Simulation summary

Within HSE06@PBE, a (11-20) slab of Cd2CaAs2 (P-3m1, #164) (film 8.9 angstroms in thickness) is found to have a calculated bandgap of 0.88 eV.
Within HSE06@PBE, the (100) surface of SrCdSbF (P4/nmm) (8.9 Å film) is found to have a calculated bandgap of 1.04 eV.
Within PBEsol, a (1 1 0) slab of chalcopyrite magnesium silicon arsenide (I-42d, #122) (film 10.5 angstroms in thickness) is found to have a calculated bandgap of 0.90 eV. Experiment gives bulk MgSiAs2 (I-42d) a band gap of 1.83 eV.
A freestanding sheet of PtPdTe4O10 (P-1, #2) (number of layers: 2) was studied in HSE06, where its calculated bandgap equals 1.97 eV.
Within HSE06@PBE, a (11-20) slab of rhombohedral cesium trichlorogermanate (film 11.6 angstroms in thickness) is found to have a calculated bandgap of 3.63 eV.
Within HSE06@PBE, a freestanding sheet of ordered Mg0.5Zn0.5H2O2 (P2/m, #10) (number of layers: 2) is found to have a calculated bandgap of 4.44 eV.
Rh2WTi (P4/mmm, #123) was studied in r2SCAN, where its calculated bandgap equals 0.00 eV.
A sheet of ZnSnI6 was studied in PBE, where its calculated bandgap equals 0.95 eV.
Within PBEsol, a (11-20) slab of Ge2SbAuTe5 (P3m1, #156) (film 6.5 angstroms in thickness) (remark: doubtful: the gap is so narrow that the bands may be crossed or inverted) is found to have a calculated bandgap of 0.05 eV.
Within LDA, MnKS2 (C2/c, #15) is found to have a calculated bandgap of 0.00 eV.
2H-copper aluminum dioxide was studied in HSE06, where its calculated bandgap equals 3.45 eV.
AlGaTeO6 (P-42_1m, #113) was studied in HSE06@PBE, where its calculated bandgap equals 3.00 eV.
ordered Cs0.5Na0.5Au (P4/mmm, #123) was studied in PBEsol, where its calculated bandgap equals 0.00 eV.
Within vdW-DF-cx, a (100)-oriented slab of vanadium(IV) oxide (thickness ≈ 11 Å, Se substituted for the outermost O) is found to have a calculated bandgap of 0.00 eV.
In4GaSb3As2 (Cm) was studied in rSCAN (remark: doubtful: so small a gap may close between the k-points), where its calculated bandgap equals 0.05 eV.
scheelite-type zirconium orthogermanate was studied in HSE06@PBE, where its calculated bandgap equals 5.89 eV.
The (110) surface of HgTe (F-43m) (9.2 Å film) was studied in HSEsol, where its calculated bandgap equals 1.21 eV. When bulk HgTe (F-43m) is measured, the band gap is 0.0 eV (300 K).
A (1 0 0) slab of ordered Ga0.6Al0.4As0.2Sb0.8 (Imm2, #44) (film 8.6 angstroms in thickness) was studied in PBE, where its calculated bandgap equals 0.54 eV.
ordered Cd0.5Zn0.5Te (Pmn2_1, #31) was studied in PBE0@PBE, where its calculated bandgap equals 2.35 eV.
The (11-20) surface of In2PAs (P3m1) (4.2 Å film) was studied in HSE06@PBE, where its calculated bandgap equals 2.49 eV.
A freestanding sheet of ZnSnS2 (R3m, #160) (number of layers: 2) was studied in PBE0@PBE, where its calculated bandgap equals 2.41 eV.
A freestanding sheet of vanadium(IV) fluoride (P2_1/c, #14) (number of layers: 2) was studied in LDA, where its calculated bandgap equals 0.31 eV.
A freestanding sheet of ordered GaTe0.5Se0.5 was studied in PBE, where its calculated bandgap equals 1.30 eV.
The (11-20) surface of In2ScAlAs4 (P3m1) (10.6 Å film) was studied in PBEsol, where its calculated bandgap equals 1.14 eV.